DFT results

We ran r²SCAN on the (201) surface of Pr3Sm2Ge3 (space group P4/m) and found that its E_surf is 0.93 J/m².
When the (101) surface of Ca3Al2Te2O12 (space group I41/acd) is calculated with r²SCAN (remark: may be polar), the E_surf is 1.44 J/m².
When rock-salt hafnium nitride is calculated with r²SCAN, the heat of formation is -1.92 eV atom⁻¹. As measured, it has a formation enthalpy of -374 kJ/mol (298 K).
When Cs2ScInF6 (space group Fm-3m) is calculated with r²SCAN, the shear modulus is 13 GPa and the modulus of elasticity is 35 GPa.
We ran PBEsol on Ti4Ta7WRe3Al (space group Fm-3m, no. 225) and found that its net magnetic moment μ is 0.00 μB per atom.
When Ba2PtCu2 (space group Immm, no. 71) is calculated with r²SCAN, the shear modulus is 19 GPa and the modulus of elasticity is 51 GPa.
We ran r²SCAN on TaWPt2 (space group I-4m2, no. 119) (remark: the magnetic order is undecided) and found that its largest local moment is 0.86 Bohr magnetons, its magnetization is 0.38 T, its absolute spin polarisation at the Fermi level is 2 % and its magnetic energy difference ΔE = E_other − EFM (lowest-energy other order) is -0.4 meV per magnetic atom.
When GeS (germanium monosulfide) (space group P3m1, no. 156) is calculated with r2SCAN+rVV10, the mean atomic volume is 22.6 Å^3/atom. In the lab, GeS (Pnma) shows a volume of 20.48 Å³/atom (diffraction).
We ran r²SCAN on a (211) slab of In3TaTe4 (space group I-43m, no. 217) and found that its E_surf is 0.11 J/m².
We ran PBEsol on a (201) slab of Hf2TaSi2 (space group P4/mbm, no. 127) and found that its WF is 4.38 eV.
We ran r²SCAN on Pb2HfO4 (space group I4/mmm) and found that its volumetric mass density is 9.41 g cm⁻³, its decomposition energy ΔEd (compound minus competing phases) is 114 meV per atom and its cohesion energy is 5.57 eV atom⁻¹.
When Cu3AsTe4 (space group Pmn21) is calculated with r²SCAN, the volumetric mass density is 6.09 g cm⁻³, the decomposition energy ΔEd (compound minus competing phases) is 18 meV per atom, the cohesion energy is 3.01 eV atom⁻¹ and the electronic DOS g(EF) is 0.41 per eV per atom.
We ran r²SCAN on a (211) slab of MnCo8 (space group I4/mmm, no. 139) and found that its WF is 4.44 eV.
When Zn3InAl5Se12 (space group C2, no. 5) is calculated with r2SCAN+rVV10, the mean atomic volume is 24.2 Å^3/atom.
When CsSc4Se6 (space group C2/m) is calculated with r²SCAN, the computed E_gap is 0.00 eV.
We ran r²SCAN on Co18Ag20Ge3 (space group P-3, no. 147) (remark: the magnetic order is undecided) and found that its net magnetic moment μ is 0.78 μB per atom.
When Sr6CuNi4O15 (space group C2, no. 5) is calculated with r²SCAN, the volumetric mass density is 5.46 g cm⁻³, the decomposition energy ΔEd (compound minus competing phases) is 0 meV per atom and the cohesion energy is 4.96 eV atom⁻¹.
When a (001) slab of BaAcSiO3N (space group Pnma, no. 62) is calculated with r²SCAN, the ionization potential (IP) is 2.85 eV.
When ZrTiSi4(BH4)8F16 (space group C222) is calculated with r2SCAN+rVV10, the volumetric mass density is 1.66 g cm⁻³, the decomposition energy ΔEd (compound minus competing phases) is 38 meV per atom and the cohesion energy is 3.91 eV atom⁻¹.
We ran r²SCAN on TiInB (space group Cmcm) and found that its mean atomic volume is 15.3 Å^3/atom.
We ran r²SCAN on ScNbO4 (scandium niobate) (space group C2/m, no. 12) and found that its heat of formation is -3.34 eV atom⁻¹.
When Ca2AgReO6 (space group P21/c) is calculated with r²SCAN, the volumetric mass density is 6.09 g cm⁻³, the decomposition energy ΔEd (compound minus competing phases) is 24 meV per atom and the cohesion energy is 5.38 eV atom⁻¹.
When CdZn3In2Al2As4S4 (space group P1, no. 1) is calculated with LDA, the bulk elastic modulus is 71 GPa.
We ran the study of a defect (r2SCAN+rVV10, against HSE06's band edges) on a substitutional Zn impurity at the La site in LaMg3Sb3 (space group R-3, no. 148) and found that its defect formation energy at mid-gap under the most favorable growth conditions is 1.33 eV.
We ran r²SCAN on Ra3Ge2Po6 (space group R-3c, no. 167) and found that its shear modulus is 9 GPa and its modulus of elasticity is 23 GPa.
We ran r²SCAN on Hf7RuO16 (space group P1, no. 1) and found that its bulk elastic modulus is 165 GPa.
When a neutral La-site vacancy in LaPtAs (space group P63/mmc, no. 194) (in the lanthanum-rich limit) is calculated with r²SCAN, the defect formation energy is 4.54 eV.
We ran r²SCAN on Th3TiN4 (space group Pmmm, no. 47) and found that its heat of formation is -1.73 eV atom⁻¹.
We ran r²SCAN on Ta3Co3GaSiAs (space group C2221, no. 20) and found that its shear modulus is 115 GPa and its modulus of elasticity is 290 GPa.
When ThB2 (thorium diboride) (space group P6/mmm, no. 191) is calculated with r²SCAN, the heat of formation is -0.48 eV atom⁻¹.
We ran r²SCAN on Pt4Sn3Sb (space group P63/mmc, no. 194) and found that its net magnetic moment μ is 0.00 μB per atom.
We ran r²SCAN on CoNi9 (space group Cmcm, no. 63) and found that its heat of formation is 0.03 eV atom⁻¹.